With HSE06, we obtain for Ag2AlGaO4 (P-3m1) (1 + 1 superlattice) a theoretical energy band gap of 2.46 eV.
With HSE06+D3(BJ), we obtain for TaNbS4 (tantalum niobium sulfide) (P-6m2) (1 + 1 superlattice) a theoretical energy band gap of 0.00 eV.
With HSE06, we obtain for magnesium sesquicarbide (C2/m) a theoretical energy band gap of 2.37 eV.
With DD-r2SCANH, we obtain for RbCsKCu3P2 (R3m) (1 + 1 superlattice) a theoretical energy band gap of 2.53 eV.
With HSE06, we obtain for Al2SeS (Cmme) (2 + 2 superlattice) a theoretical energy band gap of 1.04 eV.
With DD-r2SCANH, we obtain for Ba2Mg2BiSbH2 (P21/m) (2 + 2 superlattice) a theoretical energy band gap of 1.59 eV.
With LAK, we obtain for Cu2Ni2InSb (copper nickel indium antimonide) (Imm2) (1 + 1 superlattice) a theoretical energy band gap of 0.00 eV.
Calculations on LaCo2BC (I4mm) with HSE06 yield a theoretical energy band gap of 0.00 eV.
With BEEF-vdW, we obtain for the Hf-Sc-Au compound HfSc2Au (P4/mmm) a theoretical energy band gap of 0.00 eV.
In the lab, CuBS2 (I-42d) shows an optical gap of 3.61 eV (at an unstated temperature, by diffuse reflectance, on a powder). With evGW0@PBEsol, we obtain for chalcopyrite CuBS2 a theoretical energy band gap of 2.50 eV.
Calculations on the Pt-Al compound Pt2Al3 (P-3m1) with HSE06 yield a theoretical energy band gap of 0.00 eV.
With HSE06, we obtain for NiSiGe (P4/nmm) (1 + 1 superlattice) a theoretical energy band gap of 0.00 eV.
Calculations on CoAg2NiAl4 (Pmmm) with rVV10 yield a theoretical energy band gap of 0.00 eV.
With M05, we obtain for Na2SrCaSb2 (sodium strontium calcium antimonide) (P-4m2) (1 + 1 superlattice) a theoretical energy band gap of 3.38 eV.
With SOGGA, we obtain for CuAgIn2Te4 (copper silver indium telluride) (Pm) (1 + 1 superlattice) a theoretical energy band gap of 0.00 eV.
When Cr3Ge (Pm-3n) is measured, the band gap is 0 eV (A15, a metal, no gap). With r2SCAN+rVV10, we obtain for A15 Cr3Ge a theoretical energy band gap of 0.00 eV.